Computed values

r²SCAN+rVV10 gives BiBr3Ca3 in Pm-3m an E_form of -1.86 eV per atom.
r²SCAN+rVV10 gives As3Ce2Na2Rh in P6_3/mmc an E_form of -1.03 eV per atom.
r2SCAN gives RbTlMg2F6 in Fm-3m an E_form of -3.31 eV per atom.
r2SCAN gives ScSnSr in I4/mmm an E_form of -0.69 eV per atom.
r2SCAN gives ErPt in Pnma an E_form of -1.44 eV per atom. As measured, it has a formation enthalpy of -237 kJ/mol (powder, direct synthesis calorimetry).
r²SCAN+rVV10 gives OSiYb3 in Pnma an E_form of -1.69 eV per atom.
r2SCAN gives Ca2ClN in R-3m an E_form of -1.83 eV per atom.
r2SCAN predicts that BaGeNi in Pnma has an E_form of -0.55 eV per atom.
PBE predicts that ZrNi4Ir in F-43m has an E_form of -0.38 eV per atom.
r2SCAN gives BIrSr2 in P-3m1 an E_form of -0.35 eV per atom.
r2SCAN predicts that AcSe2Y in R-3m has an E_form of -2.07 eV per atom.
PBE predicts that Lu4N4OY in I4/m has an E_form of -2.01 eV per atom.
r2SCAN predicts that CaHfO3 in Cmcm has an E_form of -3.59 eV per atom. Measurements on CaHfO3 (Pnma) find a formation enthalpy of -433 kcal/mol (298 K).
r²SCAN+rVV10 predicts that Li2MoO6Ti in R3 has an E_form of -2.61 eV per atom.
r2SCAN gives Ru2SiV in Fm-3m an E_form of -0.64 eV per atom.
r2SCAN predicts that LuOsGe in P-62m has an E_form of -0.63 eV per atom.
r2SCAN gives B2CNi2Th in I4/mmm an E_form of -0.51 eV per atom.
r²SCAN+rVV10 gives BaSrHgTe3 in Pnma an E_form of -1.39 eV per atom.
r2SCAN predicts that Cl2Ge2O3 in P321 has an E_form of -1.50 eV per atom.
vdW-DF3-opt2 gives F2N2O2Th3 in P-3m1 an E_form of -3.26 eV per atom.
r2SCAN gives Bi2UO6 in P-3m1 an E_form of -2.21 eV per atom.
r2SCAN gives NiCuAl2 in Fm-3m an E_form of -0.47 eV per atom.
PBE predicts that NiTh in Pnma has an E_form of -0.44 eV per atom.
HSE06 predicts that HNNaY in P4/mmm has an E_form of -0.84 eV per atom.
r²SCAN+rVV10 gives Ruddlesden-Popper Ba2PbO4 in I4/mmm an E_form of -2.29 eV per atom.
r2SCAN predicts that Heusler Co2FeGe in Fm-3m has an E_form of -0.21 eV per atom. When it is measured, the formation enthalpy is -46.39 kJ/mol (powder, 298 K, high-temperature direct synthesis calorimetry).
HSE06+D3 gives ClCsO6Sb4 in P6/mmm an E_form of -1.38 eV per atom.
r²SCAN+rVV10 predicts that CS2V2 in P-3m1 has an E_form of -0.89 eV per atom.
r²SCAN+D4 predicts that BFO in Pmn2_1 has an E_form of -2.74 eV per atom. Experimentally, B3O3F3 (phase not stated) has a formation enthalpy of -2454 kJ/mol (298.15 K, solution calorimetry).
r2SCAN predicts that hexagonal NiSe in P6_3/mmc has an E_form of -0.35 eV per atom. In experiments on NiSe (phase not stated), the formation enthalpy is -14.1 kcal/mol (298 K).
r2SCAN predicts that O25Rb26Si6 in P-3 has an E_form of -2.06 eV per atom.
r2SCAN gives Ge2Pd2Th in I4/mmm an E_form of -0.84 eV per atom.